With DFT-r2SCAN, we obtain for CsRuO6Cl [R-3m] a mass density of 3.43 g/cc, a decomposition energy ΔEd (compound minus competing phases) of 175 meV atom⁻¹, an E_coh per atom of 3.55 eV per atom and a DOS at the Fermi level of 0.40 per eV per atom.
With DFT-r2SCAN, we obtain for CrYS3 [R3c] a transport spin polarization for the optimal current direction of 0.00 %, a max. AM spin splitting of 0.00 eV, an average AM spin splitting of 0.000 eV and an altermagnetic (AM) stabilisation energy ΔE = min(E_non-AM) − min(EAM) of -9.5 meV per magnetic atom.
Calculations on In3Pd2Co4Sc3 [P-3m1] with DFT-r2SCAN yield a magnetic moment of 0.00 μB per atom.
Calculations on Ba2PdMoTe4 [P1] with DFT-r2SCAN yield a volume per atom of 33.5 Å³/atom.
Calculations on FeCuBaO3 [P2/c] with r2SCAN+U yield a mass density of 5.60 g/cc.
With r2SCAN+U, we obtain for LaV3O6 [C2/m] a maximum on-site magnetic moment of 1.55 μ_B, a net magnetization of 0.20 T and a FM stabilisation energy against the most favourable competing order of -113 meV per magnetic atom.
With DFT-PBEsol, we obtain for La2PdGe2 [I41md] a ΔHf of -0.89 eV per atom.
With DFT-r2SCAN, we obtain for Mn3LiK4H12 [Im-3m] a maximum on-site magnetic moment of 3.47 μ_B, a net magnetization of 0.00 T, a magnitude of the spin polarisation of the Fermi-level density of states of 0.00 % and a FM stabilisation energy against the most favourable competing order of -7.8 meV per magnetic atom.
With DD-RSH-CAM with spin-orbit coupling, we obtain for gallium oxide [I4/m] a calculated difference between the lowest direct and fundamental band gaps (E_dir − Eg) in DD-RSH-CAM of 0.02 eV.
Calculations on Bi2TeSe5 [P21/m] with r2SCAN+rVV10 yield a ΔHf of -0.22 eV per atom.
Calculations on ordered CuTiTa0.8Nb0.2O5 [P21] with DFT-r2SCAN yield a volume per atom of 13.7 Å³/atom.
Calculations on Ti2WCo9 [P-3m1] with DFT-r2SCAN yield a magnetic moment of 0.54 μB per atom.
With r2SCAN+rVV10, we obtain for PdAs2S4 [P21/c] a mass density of 4.17 g/cc, a decomposition energy ΔEd (compound minus competing phases) of 9 meV atom⁻¹ and an E_coh per atom of 3.52 eV per atom.
Calculations on MnRhO2(SeO3) [P-1] with r2SCAN+U+rVV10 yield a ΔHf of -1.16 eV per atom.
With G0W0 with the Bethe-Salpeter equation (from r2SCAN), we obtain for C26H26O2N10S14 [P-1] a lowest direct excitonic transition energy from G₀W₀ and the Bethe–Salpeter equation of 2.44 eV, a calculated Eb of the optical-gap exciton of 0.31 eV and a binding energy of the lowest-lying singlet exciton with one-shot GW energies of 0.31 eV.
With r2SCAN+rVV10, we obtain for vanadium pentoxide [C2/m] a modulus of elasticity in shear of 44 GPa and a Young's modulus of 111 GPa.
With a study of an altermagnet's splitting in HSE06 (with r2SCAN+rVV10's k-mesh correction), we obtain for TaAg2XeF11 [Cm] (remark: from a coarse k-mesh) an average altermagnetic spin splitting (HSE06) of 0.008 eV.
Calculations on Al2Fe4MgSi [P4/mmm] with DFT-r2SCAN yield a mass density of 5.31 g/cc, a decomposition energy ΔEd (compound minus competing phases) of 118 meV atom⁻¹, an E_coh per atom of 4.15 eV per atom and a DOS at the Fermi level of 0.25 per eV per atom.
Measurements on Zn2SiO4 (R-3) find a volume of 12.46 Å³/atom (diffraction). With DFT-r2SCAN, we obtain for zinc silicate-III [Pnma] a volume per atom of 12.4 Å³/atom.
With DFT-r2SCAN, we obtain for Mo2YN3 [P2/m] a magnetic moment of 0.00 μB per atom.
In the lab, WC (P-6m2) shows a density of 15.5 g/cm³ (ceramic, true specific gravity). In the lab, WC (hexagonal, P-6m2) shows a cohesive energy of 8.31 eV per atom (atomization energy from thermochemical data at 298 K). With DFT-r2SCAN, we obtain for tungsten carbide [I41md] a mass density of 15.62 g/cc, an E_coh per atom of 7.95 eV per atom and a DOS at the Fermi level of 0.033 per eV per atom.
Calculations on Mo2Ti2ZrN5 [R-3m] with DFT-r2SCAN yield a volume per atom of 10.1 Å³/atom.
With r2SCAN+rVV10, we obtain for Mg9SiSb2N2 [P-3m1] a magnetic moment of 0.00 μB per atom.
Calculations on NiCuO3 [Imm2] with DFT-r2SCAN yield a volume per atom of 9.0 Å³/atom.
Calculations on LiZrON [Pmmn] with DFT-HSE06 yield a calculated smallest direct band-gap energy Eg,dir of 2.87 eV and a calculated band-gap energy (incl. SOC) of 2.87 eV.
Calculations on the (112) surface of FeNb2 [I4/mmm] with DFT-r2SCAN yield an electron work function of 3.57 eV.
With a learned potential, on a structure that the potential relaxed and DFT didn't, we obtain for SrCs2Te2O7 [Cm] a volume of the MLFF-optimized structure without DFT optimization of 20.33 Å³/atom, a MLIP formation energy (MLIP-relaxed structure, no DFT relaxation) of -1.806 eV per atom and a ML-potential decomposition energy (negative if stable, structure relaxed by the potential and not by DFT) of 62 meV atom⁻¹.
Calculations on Nb2Si [I4/mcm] with isotropic Eliashberg theory in r2SCAN yield a r2SCAN-based critical temperature within the isotropic Migdal–Eliashberg formalism of 0.3 K.
With DFT-r2SCAN, we obtain for Cr5Ge [P4/mmm] a volume per atom of 13.1 Å³/atom.
Calculations on Ta4Si3 [I-43d] with DFT-r2SCAN yield a ΔHf of -0.38 eV per atom.
Calculations on Rb3Fe2GaO6 [P2221] with DFT-r2SCAN yield a magnetic moment of 0.00 μB per atom.
Calculations on NaSrAuHgAs2 [Pmma] with DFT-PBEsol yield a ΔHf of -0.56 eV per atom.